Calculated properties

CeCl2F6 (space group P-1) | HSE06 hybrid DFT | computed electronic band gap: 2.32 eV
ScIrAl5 (space group P4/mmm) | r2SCAN meta-GGA | heat of formation: -0.69 eV/atom
ordered HfGe0.5Si0.5Te (space group P-4m2) | r2SCAN+rVV10 | mass per unit volume: 8.77 g/cm³ | energy relative to the most stable decomposition products: 4 meV per atom | cohesive energy Ec: 5.33 eV/atom | Fermi-level density of states: 0.20 per eV per atom
Sr2HfSnO6 (space group R-3) | DD-r2SCANH with spin-orbit coupling | computed electronic band gap: 7.22 eV
Bi4Si9O24 (space group P-6) | r2SCAN meta-GGA | εs: 8.4
antiperovskite Sc3InC (space group Pm-3m) | r2SCAN meta-GGA | cell volume per atom: 18.8 Å3/atom
magnesium fluoride (MgF2) (space group Pa-3), temperature: 300 | r2SCAN meta-GGA | four-phonon scattering fraction for heat-carrying modes at 300 K from the Boltzmann transport equation with r2SCAN: 6 % | phonon mean-free-path at a normalised accumulated thermal conductivity of 0.5 at 300 K (Peierls–Boltzmann equation, r²SCAN): 8.8 nm
Zr2Rh (space group P6_222) | DFT (PBEsol) | magnetization M: 0.00 μB per atom
NaCaSb (space group F-43m) | r2SCAN+rVV10 | heat of formation: -0.94 eV/atom
Ag3CuCl4 (space group P-43m) | r2SCAN meta-GGA | heat of formation: -0.57 eV/atom
SrZnO2 (space group P4/mmm) | r2SCAN meta-GGA | computed electronic band gap: 0.00 eV [measured: SrZnO2 (Pnma): band gap 3.95 eV (nanostructure, optical absorption edge)]
SrZnSb2 (space group P4/nmm) | r2SCAN meta-GGA | heat of formation: -0.68 eV/atom
Sm2CoAlO6 (space group R-3) | r2SCAN+U | heat of formation: -3.12 eV/atom
BaTaNbO6 (space group P2/m) | r2SCAN meta-GGA | mass per unit volume: 6.75 g/cm³ | energy relative to the most stable decomposition products: 1 meV per atom | cohesive energy Ec: 6.92 eV/atom
RbTiIO6 (space group P312) | r2SCAN with independent particles and G0W0's gap, at 315 nm | birefringence Δn at 315 nm for a photon energy below the direct gap: 0.178 | refractive index n at 315 nm (below the direct band gap): 1.92
Heusler LuNi2Sn (space group Fm-3m) | PBEsol, at 300 K with vibrations | vibrationally corrected PBEsol equilibrium volume at 300 K: 15.90 Å3/atom [measured: volume 15.97 Å³/atom (diffraction)]
CsIn3Al2Te8 (space group C2/m) | r2SCAN+rVV10 | mass per unit volume: 5.41 g/cm³ | cohesive energy Ec: 3.17 eV/atom
ordered Sn0.5Ge0.5Te (space group R3m) | r2SCAN meta-GGA | high-frequency dielectric constant: 40.04
Ga4GeS4 (space group Cc) | r2SCAN+rVV10 | cell volume per atom: 22.2 Å3/atom
AcAgBi2 (space group P4/nmm) | r2SCAN meta-GGA | r2SCAN square-wire resistivity ρ (w = 8 nm, T = 300 K): 49.3 micro-ohm cm
BiSbTeSe2 (space group P2_1/m) | HSE06 hybrid DFT | computed smallest direct band-gap energy Eg,dir: 0.93 eV [measured: BiSbTeSe2 (alloy, R-3m): band gap 0.26 eV (5 K, onset of infrared transmittance)]
WSi2N4 (space group P6_3/mmc) | r2SCAN meta-GGA | mass per unit volume: 6.71 g/cm³ | energy relative to the most stable decomposition products: -74 meV per atom | cohesive energy Ec: 6.32 eV/atom
RbAgTe (space group P4/nmm) | HSE06+D3 | magnetization M: 0.00 μB per atom
CuVO3 (space group R3c) | r2SCAN meta-GGA | magnetization M: 0.00 μB per atom
NaPd3H4 (space group P-43m) | r2SCAN meta-GGA | mass per unit volume: 7.17 g/cm³ | cohesive energy Ec: 2.98 eV/atom | Fermi-level density of states: 0.311 per eV per atom
ordered Mg2.5Zn1.5Ta2O9 (space group P3) | r2SCAN+rVV10 | energy relative to the most stable decomposition products: 30 meV per atom | cohesive energy Ec: 6.12 eV/atom
silver orthosilicate (Ag4SiO4) (space group P4_2/n) | r2SCAN meta-GGA | electron effective mass for density of states calculations: 0.85 m_0 | smallest principal value of the conduction-band effective mass tensor: 0.74 m_0 | effective electron mass mn* in the direction of largest mass: 1.18 m_0 | vertical energy gap from the conduction band edge to the next band up: 0.86 eV | hole density-of-states effective mass: 2.07 m_0 | effective hole mass mh* along the direction of smallest mass: 1.21 m_0
KNa2PO4 (space group I-42m) | r2SCAN+rVV10 | frequency of the lowest Γ-point optical mode: 137 cm-1 | highest Γ-point phonon frequency including LO–TO splitting: 1083 cm-1
LuAgCd2Te4 (space group I-42m), temperature: 300, bands: hse06, carriers: electrons, doping: 19 | derived from HSE06 and from r2SCAN's bands fitted to HSE06's (with spin-orbit coupling) | computed electronic band gap Eg with SOC included: 2.09 eV
Li3BiSe2Br2 (space group P3m1) | r2SCAN+D4 | heat of formation: -1.27 eV/atom
ZrRuSb (space group F-43m) | r2SCAN+rVV10 | mass per unit volume: 8.36 g/cm³ | energy relative to the most stable decomposition products: 80 meV per atom | cohesive energy Ec: 5.81 eV/atom | Fermi-level density of states: 1.31 per eV per atom
double perovskite Ba2YSbO6 (space group Fm-3m) | DFT (PBEsol) | mass per unit volume: 6.52 g/cm³